DFT results

DFT (PBEsol) predicts that CdInAlO4 (R3m) (-0.75% biaxial strain in the (0001) plane) (remark: doubtful) has an average high-frequency dielectric constant of 4.651 and a n_avg (long-wavelength limit, mean over directions) of 2.156.
Measurements on CdS (F-43m) find an electronic permittivity of 5.27 (zincblende) and a refractive index of 2.5 (hawleyite, at 589 nm). PBEsol+D3(BJ) predicts that cubic cadmium sulfide (F-43m, cubic) (remark: doubtful) has an average high-frequency dielectric constant of 6.579 and a n_avg (long-wavelength limit, mean over directions) of 2.565.
r2SCAN+D3(BJ) predicts that Li2PdO2 (Immm, orthorhombic) has an average high-frequency dielectric constant of 4.912.
In experiments on unstrained BeO (P63mc), the electronic permittivity is 2.95 (square of refractive index). DFT (PBE) predicts that bromellite (beryllium oxide) (+0.8% uniaxial strain along [0001]) has an average high-frequency dielectric constant of 3.098.
DFT (PBEsol) gives ordered Sc0.8Ga0.2N (Immm, orthorhombic) (remark: doubtful) an average high-frequency dielectric constant of 10.76 and a n_avg (long-wavelength limit, mean over directions) of 3.280.
DFT (PBEsol) predicts that tetragonal sodium niobate (P4/mbm, tetragonal) has an average high-frequency dielectric constant of 6.264.
DFT (PBEsol) predicts that ordered In0.25Ga0.5Sc0.25N (P3m1, trigonal) (-0.5% uniaxial strain along [0001]) (remark: doubtful) has an average high-frequency dielectric constant of 6.758.
Measurements on Si3N4 (P63/m) find an electronic permittivity of 4. Measurements on Si3N4 (phase not stated) find a refractive index of 2.1 (single crystal, 298 K, bulk crystalline). PBE+D3(BJ) gives willemite-II silicon nitride an average high-frequency dielectric constant of 4.665, a n_avg (long-wavelength limit, mean over directions) of 2.160 and a birefringence n∥ − n⊥ relative to the optic axis of 0.000.
As measured, SrCl2 (Fm-3m) has an electronic permittivity of 2.72 (fluorite, low temperature) and a refractive index of 1.65 (at 589 nm). r2SCAN+D3(BJ) gives fluorite-type strontium chloride an average high-frequency dielectric constant of 2.790, a n_avg (long-wavelength limit, mean over directions) of 1.670 and a birefringence n∥ − n⊥ relative to the optic axis of 0.000.
DFT (PBEsol) gives Cd2ZnS2Se (Imm2, orthorhombic) (-3.6% uniaxial strain along [010]) (remark: doubtful) an average high-frequency dielectric constant of 6.816 and a n_avg (long-wavelength limit, mean over directions) of 2.611.
DFT (PBEsol) gives C2Si (P3m1, trigonal) (-3.6% biaxial strain in the (0001) plane) an average high-frequency dielectric constant of 7.032, a n_avg (long-wavelength limit, mean over directions) of 2.652 and a birefringence n∥ − n⊥ relative to the optic axis of 0.041.
Measurements on GeO2 (P42/mnm) at ambient pressure find an electronic permittivity of 4.4 (along c). Measurements on GeO2 (hexagonal, P3121) at ambient pressure find a size of the birefringence of 0.04. Measurements on GeO2 (tetragonal, rutile, P42/mnm) at ambient pressure find a refractive index of 2.05. DFT-LDA gives tetragonal germanium dioxide (at 12 GPa) an average high-frequency dielectric constant of 4.215, a n_avg (long-wavelength limit, mean over directions) of 2.053 and a birefringence n∥ − n⊥ relative to the optic axis of 0.080.
Experiment gives SiO2 (phase not stated) an electronic permittivity of 2.37. DFT (PBE) gives rutile-type silica an average high-frequency dielectric constant of 3.408.
DFT (PBE) gives chalcopyrite magnesium germanium phosphide (on the lattice of MgSiP2) (remark: doubtful) an average high-frequency dielectric constant of 9.279 and a n_avg (long-wavelength limit, mean over directions) of 3.046.
Experiment gives CuP2 (monoclinic, P21/c) an electronic permittivity of 10.5 (film, 300 K, spectroscopic ellipsometry). r2SCAN meta-GGA gives CuP2 (P21/c) (remark: doubtful) an average high-frequency dielectric constant of 14.52 and a n_avg (long-wavelength limit, mean over directions) of 3.810.
DFT (PBEsol) predicts that TlNaTiF6 (F-43m, cubic) has an average high-frequency dielectric constant of 2.458.
PBE+D3(BJ) predicts that PtSO (R3m, rhombohedral) (on the lattice of NiSO) (remark: doubtful) has an average high-frequency dielectric constant of 14.80.
DFT (PBEsol) predicts that HgPbSSe (Pmm2, orthorhombic) (remark: doubtful) has an average high-frequency dielectric constant of 9.357 and a n_avg (long-wavelength limit, mean over directions) of 3.059.
r2SCAN meta-GGA gives HfSiC2 (P3m1, trigonal) (-1.5% biaxial strain in the (11-20) plane) (remark: doubtful) an average high-frequency dielectric constant of 11.28 and a n_avg (long-wavelength limit, mean over directions) of 3.359.
As measured, TiO2 (P42/mnm) at ambient pressure has an electronic permittivity of 6.34 (average over crystal directions). As measured, TiO2 (rutile, P42/mnm) at ambient pressure has a refractive index of 2.75 (visible light). DFT (PBEsol) predicts that rutile (titanium dioxide) (at 7.5 GPa) has an average high-frequency dielectric constant of 7.920 and a n_avg (long-wavelength limit, mean over directions) of 2.814.
DFT-LDA predicts that YGaN2 (P3m1, trigonal) (remark: doubtful) has an average high-frequency dielectric constant of 7.245 and a n_avg (long-wavelength limit, mean over directions) of 2.692.
PBE+D3(BJ) predicts that Al4Te2SeS (P3m1) (at 1 GPa) (remark: doubtful) has an average high-frequency dielectric constant of 8.049.
DFT (PBEsol) gives SnZnSSe (R3m) (remark: doubtful) an average high-frequency dielectric constant of 10.20 and a n_avg (long-wavelength limit, mean over directions) of 3.194.
Experimentally, Rb2SnCl6 (Fm-3m) has a refractive index of 1.665 (powder, at 589 nm, grain immersion in white light). DFT (PBE) predicts that vacancy-ordered double perovskite Rb2SnCl6 (Fm-3m) has an average high-frequency dielectric constant of 2.728, a n_avg (long-wavelength limit, mean over directions) of 1.651 and a birefringence n∥ − n⊥ relative to the optic axis of 0.000.